First-principles data

* monoclinic NdCuS₂ (001) deposited on cubic CdTe (110): r2SCAN+rVV10 work of separation 0.556 J/m^2, shortest nearest-neighbor distance across the interface 2.56 Å, dipole-induced potential shift at the interface 0.236 eV
* R-3c Ga2O3(01-12) on Pnma YScO3(110): r2SCAN+rVV10 work of separation 2.11 J/m^2, shortest nearest-neighbor distance across the interface 1.86 Å, dipole-induced potential shift at the interface 1.34 eV
* 1T-PtTe₂ (0001) deposited on fcc Cu (100), coincidence cell 4: r2SCAN+rVV10 work of separation 1.44 J/m^2, shortest nearest-neighbor distance across the interface 2.50 Å, Φ(PtTe₂) − Φ(Cu) -0.139 eV
* P21/c Ba2Bi2O5(100) on Fm-3m NaCl(100): r2SCAN+rVV10 work of separation 0.299 J/m^2, shortest nearest-neighbor distance across the interface 2.33 Å, dipole-induced potential shift at the interface 0.0223 eV
* cubic CoAl (110) deposited on chalcopyrite AgAlTe₂ (103), coincidence cell 4: r2SCAN+rVV10 shortest nearest-neighbor distance across the interface 2.28 Å, dipole-induced potential shift at the interface -0.237 eV
* Ti₃Sn [Pm3̄m]: r²SCAN magnetization M 1.0 μB per atom
* tetragonal CaHCl (001) deposited on cubic Si (110), coincidence cell 3: r2SCAN+rVV10 work of separation 0.234 J/m^2, shortest nearest-neighbor distance across the interface 3.47 Å, dipole-induced potential shift at the interface 0.0895 eV
* Sr on an AlSb (110) substrate: r2SCAN with HSE06 band edges (remark: this method failed a lab check: a barrier's change between two contacts on one III–V crystal; this method failed a lab check: a barrier's change between two nitrides or other such compounds on Si or Ge) φBn 0.667 eV, φBp 0.904 eV
* P-6m2 WC(10-10) on F-43m AlSb(110): r2SCAN+rVV10 with HSE06 band edges (remark: this method failed a lab check: a barrier's change between two metals on one substrate) φBn 0.649 eV, φBp 0.905 eV
* hexagonal SrPd₅ (101̄0)/tetragonal Si₃Ge (210) [diamond structure (310)] Schottky contact: r2SCAN+rVV10 with HSE06 band edges (remark: this method failed a lab check: a barrier's change between two metals on one substrate) φBn 0.587 eV, φBp 0.238 eV
* R-3m CsICl2(10-11) on C2/m BaBiO3(111), fit 3: r2SCAN+rVV10 with HSE06 band edges valence-band offset (CsICl₂ minus BaBiO₃) -1.34 eV, conduction-band offset (CsICl₂ minus BaBiO₃) 1.28 eV
* chalcopyrite MgGeAs₂ (110) deposited on tetragonal BaTiO₃ (110): r2SCAN+rVV10 work of separation 1.20 J/m^2, shortest nearest-neighbor distance across the interface 1.89 Å, dipole-induced potential shift at the interface 1.64 eV
* tetragonal LiOH (001)/cubic GaP (100) heterojunction: r2SCAN+rVV10 with HSE06 band edges valence-band offset (LiOH minus GaP) -3.65 eV, conduction-band offset (LiOH minus GaP) 0.321 eV
* R-3m RbTbSe2(10-14) on P63/mmc MoTe2(0001): r2SCAN+rVV10 with HSE06 band edges (remark: 4f levels left out) valence-band offset (RbTbSe₂ minus MoTe₂) -0.0579 eV, conduction-band offset (RbTbSe₂ minus MoTe₂) 1.27 eV
* Ba3Pt on amorphous ZrO2: r²SCAN (remark: a learned potential made the glass; this method failed a lab check: effective work function on HfO₂) gate electrode EWF 3.54 eV
* Rh (111) in contact with Hf-terminated SrHfO₃ (010): r2SCAN+rVV10 with HSE06 band edges φBn 2.85 eV
* ZrS2 on Mo0.5W0.5Se2: r2SCAN+rVV10 binding energy Eb 15.7 meV Å⁻², interface spacing 3.41 Å, interface dipole (ID) 0.114 eV
* tetragonal MnF₂ (110)/B1 MgO (100) heterojunction: r2SCAN+rVV10 with HSE06 band edges valence-band offset (MnF₂ minus MgO) 0.134 eV, conduction-band offset (MnF₂ minus MgO) -1.74 eV
* barium metaantimonate [P3̄1m]: r²SCAN volume per atom 16 Å3/atom [measured: volume = 15.59 Å³/atom (294 K, diffraction)]
* P63/mmc PdTe(0001) on R-3 ZnPtF6(01-12): r2SCAN+rVV10 shortest nearest-neighbor distance across the interface 2.80 Å
* Al (111) in contact with YF₃ (001): r2SCAN+rVV10 equilibrium interface separation deq 2.19 Å
* interface of InGaAs (81.25% In) with In₀.₇₅Al₀.₂₅As₀.₇₅Sb₀.₂₅ (substrate: InP(001)): HSE06+SOC conduction-band offset (In₀.₇₅Al₀.₂₅As₀.₇₅Sb₀.₂₅ minus In₀.₈₁₂₅Ga₀.₁₈₇₅As) 0.357 eV, valence-band offset (In₀.₈₁₂₅Ga₀.₁₈₇₅As minus In₀.₇₅Al₀.₂₅As₀.₇₅Sb₀.₂₅) -0.201 eV, calculated band gap Eg of In₀.₈₁₂₅Ga₀.₁₈₇₅As 0.421 eV, calculated band gap Eg of In₀.₇₅Al₀.₂₅As₀.₇₅Sb₀.₂₅ 0.578 eV
* monoclinic BiVO₄ (010)/orthorhombic AlInN₂ (010) [wurtzite (10-10)] heterojunction: r2SCAN+rVV10 with HSE06 band edges valence-band offset (BiVO₄ minus AlInN₂) -0.155 eV, conduction-band offset (BiVO₄ minus AlInN₂) 0.469 eV
* cuprite Cu₂O (110)/cubic NaBr (110) heterojunction: r2SCAN+rVV10 with HSE06 band edges valence-band offset (Cu₂O minus NaBr) 2.94 eV, conduction-band offset (Cu₂O minus NaBr) -0.447 eV
* I-42d AgInSe2(101) on P-4m2 InGaSb2(100) [zincblende (110)], fit 2: r2SCAN+rVV10 work of separation 0.693 J/m^2, shortest nearest-neighbor distance across the interface 2.65 Å, dipole-induced potential shift at the interface 0.587 eV
* interface of CdMgTe (12.5% Cd) with Hg₀.₅Mg₀.₅S₀.₂₅Te₀.₇₅ (substrate: CdTe(001)): HSE06+SOC conduction-band offset (Hg₀.₅Mg₀.₅S₀.₂₅Te₀.₇₅ minus Cd₀.₁₂₅Mg₀.₈₇₅Te) -1.22 eV, valence-band offset (Cd₀.₁₂₅Mg₀.₈₇₅Te minus Hg₀.₅Mg₀.₅S₀.₂₅Te₀.₇₅) -0.390 eV, calculated band gap Eg of Cd₀.₁₂₅Mg₀.₈₇₅Te 2.64 eV, calculated band gap Eg of Hg₀.₅Mg₀.₅S₀.₂₅Te₀.₇₅ 1.03 eV
* B1 HoAs (100)/orthorhombic perovskite BaTiO₃ (100) Schottky contact: r2SCAN+rVV10 with HSE06 band edges (remark: this method failed a lab check: a barrier's change between two metals on one substrate; 4f levels left out) φBn 0.345 eV, φBp 3.17 eV
* Mo₃Zr on an a-Al₂O₃ substrate: r2SCAN with HSE06 band edges (remark: a learned potential made the glass; doubtful) φBp 4.67 eV
* Immm CsS(010) on P42/mnm MgH2(101), fit 2: r2SCAN+rVV10 work of separation 0.393 J/m^2, shortest nearest-neighbor distance across the interface 2.62 Å, dipole-induced potential shift at the interface -1.23 eV
* 1L-CH/1L-MoS₂: r2SCAN+rVV10 with HSE06 band edges conduction-band offset (CH minus MoS₂) 3.10 eV
* Ge/GaAs0.3125P0.4375Sb0.25 on Ge(110): HSE06+SOC valence-band offset (Ge minus GaAs₀.₃₁₂₅P₀.₄₃₇₅Sb₀.₂₅) 0.412 eV, calculated band gap Eg of Ge 0.716 eV, calculated band gap Eg of GaAs₀.₃₁₂₅P₀.₄₃₇₅Sb₀.₂₅ 1.41 eV
* Ti₃ZnB₄ [Pmmm]: r²SCAN shear modulus 184 GPa, E 423 GPa